Compound, Symmetry, System, lab value, Method, Remark, Result
BaNi2Al9, "P6/mmm, hexagonal", -, -, DFT-r2SCAN, -, bulk modulus K 86 GPa
TiSb2(130), "Pnnm, orthorhombic", -, -, r2SCAN+rVV10, -, E_vac − E_F 4.40 eV
Ca13Pb2Ti15Tc2O48, P1, -, -, DFT-r2SCAN, -, volume per atom 11.3 Å^3/atom
Na2SeS, "P-3m1, trigonal", -, -, DFT-HSE06, -, theoretical band gap 1.79 eV
In2Ga8As9P, "P1, triclinic", -, -, r2SCAN+rVV10, -, mass per unit volume 5.33 g cm⁻³; decomposition energy (negative if stable) 20 meV/atom; cohesive energy 3.44 eV/atom
Ac2NiPdIn, Amm2, -, -, DFT-r2SCAN, -, volume per atom 26.6 Å^3/atom
Cu4TiS4, "P-43m, cubic", -, -, DFT-HSE06, -, volume per atom 17.8 Å^3/atom
Pt2TiAl, "P6_3/mmc, hexagonal", -, -, DFT-r2SCAN, -, G-modulus 66 GPa; modulus of elasticity in tension 178 GPa
Ba2ZnS3, Pnma, -, -, DFT-r2SCAN, -, Wulff-shape surface energy Σγ_hkl A_hkl/ΣA_hkl 0.47 J/m²; fractional area of the dominant set of symmetry-equivalent faces on the Wulff polyhedron 52 %; flatness of the minimum-surface-energy crystal shape 1.03; elongation of the Wulff polyhedron 1.49; particle sphericity from the Wulff construction 0.88; E_form (5 nm NP) -1.854 eV/atom
CsSc2S3, P-3m1, (0001) surface, -, DFT-r2SCAN, -, surface energy per unit area 0.35 J/m²
MoGa3Al(10-11), "R-3m, rhombohedral", -, -, DFT-r2SCAN, "on (10−11), next to Mo", CH4 dissociation barrier starting from the gas-phase molecule at the r2SCAN level 1.06 eV; energy of the CH4 dissociation transition state with the r2SCAN functional 1.06 eV
RhMoTe4, Pmn21, -, -, r2SCAN+D4, -, G-modulus 19 GPa; modulus of elasticity in tension 49 GPa
HfSnO4(101), "P2_12_12, orthorhombic", -, -, DFT-r2SCAN, -, surface energy per unit area 1.60 J/m²
K2Pb2O3, "I2_13, cubic", -, -, DFT-HSE06, -, "theoretical smallest direct band-gap energy E_g,dir 2.44 eV"
Sc4Zr9S24(01-11), "P-3m1, trigonal", -, -, r2SCAN+rVV10, -, surface energy per unit area 0.83 J/m²
Li17Zr9N18, "P3m1, trigonal", -, -, DFT-r2SCAN, -, bulk modulus K 143 GPa
BiNiO(AsO4), "P-1, triclinic", -, -, "HSE06 (on a learned potential's structures, which DFT didn't relax again where its forces were small, with any size correction from that potential's own relaxations, and in HSE06's lattice)", -, lowest barrier to long-range interstitial Cu migration with the HSE06 hybrid functional 0.75 eV
Cu2S(20-21), "P-31c, trigonal", -, -, DFT-r2SCAN, -, ionisation energy 4.85 eV
Mg2SnO4(110), "P4_122, tetragonal", -, -, r2SCAN+rVV10, -, surface energy per unit area 1.55 J/m²
CoSe2, "P-3m1, trigonal", -, "CoSe2 (Pa-3): band gap 0 eV (a metal, no gap)", r2SCAN+rVV10, -, theoretical band gap 0.00 eV
Pd6B, "R-3, rhombohedral", -, -, DFT-r2SCAN, -, formation enthalpy -0.18 eV/atom
YFeGe2, "P2_1/m, monoclinic", neutral iron monovacancy, -, DFT-r2SCAN, -, change in net magnetic moment per vacancy 2.13 μB
La4Be63Si4, "P-6, hexagonal", element: Si, -, DFT-r2SCAN, -, specific surface energy of the easiest face in its most favourable termination 1.55 J/m²; work function of the most stable termination of the lowest-energy surface 4.89 eV; silicon share of the lowest-energy facet viewed down the surface normal 59 %
LaLu(BO3)2, "P-1, triclinic", -, -, DFT-r2SCAN, -, theoretical band gap 5.32 eV